Computed values

BaCdOS, (11-20) film, about 8 Å thick (on the ordered crystal's own axes) | HISS+SOC | calculated minimum direct band gap: 3.729 eV
TiP2S6 (space group R3), sheet, 1 layer | DFT (LDA) | calculated minimum direct band gap: 1.359 eV
K₄ZnSb₂ (space group #166), (112̄0) face, 5.9 Å thick film | hybrid DFT (HSE06) | calculated minimum direct band gap: 1.234 eV
LiAgMoO₄ (space group #82) | HSEsol | calculated minimum direct band gap: 4.768 eV
CdHgZn₂Te₄ (space group #8), (010) face, 8.8 Å thick film | HSE12 | calculated minimum direct band gap: 2.491 eV
lithium orthotantalate (Li₃TaO₄) (space group #12), (010) face, 7.6 Å thick film | mBEEF | calculated minimum direct band gap: 2.353 eV [experiment: bulk Li3TaO4 (alloy, Fm-3m): smallest direct gap = 4.95 eV (diffuse reflectance)]
SnZnO2 (space group P-1) | HISS | calculated minimum direct band gap: 2.968 eV
Ga₄AlPSb₄ (space group #44), (100) face, 8.5 Å thick film | hybrid DFT (HSE06) | calculated minimum direct band gap: 0.968 eV
Sn₃S₄Se₂ (space group #146) | HISS | calculated minimum direct band gap: 2.481 eV
In₂Ga₂P₃As (space group #8) | DFT-PBEsol | calculated minimum direct band gap: 0.442 eV
SrAu2SiSe4 (space group I222), (010) surface, 19.3 Å film | HISS | calculated minimum direct band gap: 2.323 eV
rubidium permanganate (RbMnO₄) (space group #62), (001) face, 11.4 Å thick film | DFT-PBEsol | calculated minimum direct band gap: 2.075 eV
Ca₂MgS₃ (space group #164) | DFT (LDA) | calculated minimum direct band gap: 3.305 eV
calcium chloride (CaCl₂), (101) slab, approximately 14 Å thick | HISS | calculated minimum direct band gap: 7.087 eV
CaGa₂SiN₄ (space group #121), (100) face, 7.4 Å thick film | hybrid DFT (HSE06) | calculated minimum direct band gap: 1.134 eV
FrLiHgSe₂ (space group #119), (100) face, 8.8 Å thick film | hybrid DFT (HSE06) | calculated minimum direct band gap: 2.255 eV